Q: What does r²SCAN give for ordered Mg0.5Cd0.5PtIn (P-4m2) (remark: doubtful: the k-mesh, or the interpolation on it, may be too coarse)?
A: The lattice constant a is 4.504 Å and the lattice constant c is 6.324 Å.

Q: What does r²SCAN give for ordered Mg0.5Cd0.5O (R-3m) ((0001) in-plane biaxial strain of +0.8%)?
A: The lattice constant a is 3.165 Å, the lattice constant c is 15.67 Å, the density is 6.182 g/cm³, the mean distance to the nearest neighbour is 2.201 Å, the shortest distance from Cd to its first shell of neighbours is 2.349 Å and the longest distance from Cd to its first shell of neighbours is 2.349 Å.

Task: estimate the r²SCAN result for Ti6PtIn (Pm-3).
Answer: lattice constant a 5.121 Å, density 7.383 g/cm³ and mean distance to the nearest neighbour 2.558 Å

Task: estimate the r²SCAN result for ordered SnS0.2Se0.6Te0.2 (R3m) (-0.75% uniaxial deformation along [0001]).
Answer: lattice constant a 4.248 Å, lattice constant c 53.44 Å, density 5.907 g/cm³, mean distance to the nearest neighbour 3.009 Å, shortest distance from Se to its first shell of neighbours 3.015 Å and longest distance from Se to its first shell of neighbours 3.025 Å

Q: What does r²SCAN give for TaVSn2 (I4mm) (pressurized to 1 GPa)?
A: The lattice constant a is 3.313 Å, the lattice constant c is 14.99 Å, the density is 9.470 g/cm³, the mean distance to the nearest neighbour is 2.765 Å, the shortest distance from Sn to its first shell of neighbours is 2.840 Å and the longest distance from Sn to its first shell of neighbours is 3.313 Å.

When Ca2CuO3 (Immm) is measured, a = 3.259, b = 3.779, c = 12.239 Å (diffraction, on the paper's own axes). When unstrained Ca2CuO3 (Immm) is measured, the density is 4.28 g/cm³ (single crystal, directly measured density).
Q: What does r²SCAN give for Ca2CuO3 (Immm) (-3% uniaxial strain along [100])?
A: The lattice constant a is 3.150 Å, the lattice constant b is 3.794 Å, the lattice constant c is 12.15 Å, the density is 4.383 g/cm³, the mean distance to the nearest neighbour is 2.053 Å and the shortest distance from Cu to its first shell of neighbours is 1.897 Å.

In the lab, BaCu2O2 (I41/amd) shows a = 5.722, c = 10.064 Å (diffraction).
Q: What does HSE06 give for BaCu2O2 (I41/amd)?
A: The lattice constant a is 5.753 Å, the lattice constant c is 10.05 Å, the density is 5.920 g/cm³, the mean distance to the nearest neighbour is 1.994 Å and the mean distance from Cu to its 2 nearest neighbours is 1.835 Å.

Task: estimate the r²SCAN result for Sr2AsI (R-3m).
Answer: lattice constant a 4.614 Å, lattice constant c 23.54 Å, density 4.327 g/cm³, mean distance to the nearest neighbour 3.205 Å and mean distance from I to its 6 nearest neighbours 3.565 Å

In experiments on LiBeP (anti-PbFCl type, P4/nmm), the density is 1.98 g/cm³.
Task: estimate the r²SCAN result for LiBeP (F-43m).
Answer: lattice constant a 5.363 Å, density 2.020 g/cm³ and mean distance to the nearest neighbour 2.322 Å

Q: What does r²SCAN give for RuIr3 (I4/mmm)?
A: The lattice constant a is 3.827 Å, the lattice constant c is 7.658 Å, the density is 20.07 g/cm³ and the mean distance to the nearest neighbour is 2.706 Å.

Q: What does r²SCAN+rVV10 give for ZrRuI6 (P31m)?
A: The lattice constant a is 7.157 Å, the lattice constant c is 6.488 Å, the density is 5.503 g/cm³ and the mean distance to the nearest neighbour is 2.743 Å.

Q: What does r²SCAN give for ordered Cs0.5K0.5Br (R-3m) (pressurized to 3 GPa)?
A: The lattice constant a is 4.586 Å, the lattice constant c is 23.81 Å, the density is 3.812 g/cm³ and the mean distance to the nearest neighbour is 3.242 Å.

Q: What does PBEsol give for Mn2FeSn3 (Cmmm)?
A: The lattice constant a is 5.289 Å, the lattice constant b is 9.070 Å, the lattice constant c is 4.395 Å, the density is 8.221 g/cm³ and the mean distance to the nearest neighbour is 2.639 Å.

When unstrained CdS (P63mc) is measured, a = 4.135, c = 6.712 Å (298 K, powder X-ray diffraction). When unstrained CdS (hexagonal, P63mc) is measured, the density is 4.82 g/cm³ (298 K).
Q: What does r²SCAN give for wurtzite CdS (+2% uniaxial deformation along [0001])?
A: The lattice constant a is 4.137 Å, the lattice constant c is 6.902 Å, the density is 4.690 g/cm³, the mean distance to the nearest neighbour is 2.549 Å, the shortest distance from Cd to its first shell of neighbours is 2.549 Å and the longest distance from Cd to its first shell of neighbours is 2.561 Å.

Task: estimate the r²SCAN result for AlB4P3As2 (R3m) (at 6 GPa).
Answer: lattice constant a 3.345 Å, lattice constant c 41.89 Å, density 3.842 g/cm³, mean distance to the nearest neighbour 1.997 Å, shortest distance from P to its first shell of neighbours 1.934 Å and longest distance from P to its first shell of neighbours 2.024 Å

Task: estimate the r²SCAN result for Mg2NbPb (C2/m).
Answer: lattice constant a 6.093 Å, lattice constant b 6.099 Å, lattice constant c 4.384 Å, density 7.108 g/cm³, mean distance to the nearest neighbour 3.047 Å and mean distance from Nb to its 12 nearest neighbours 3.065 Å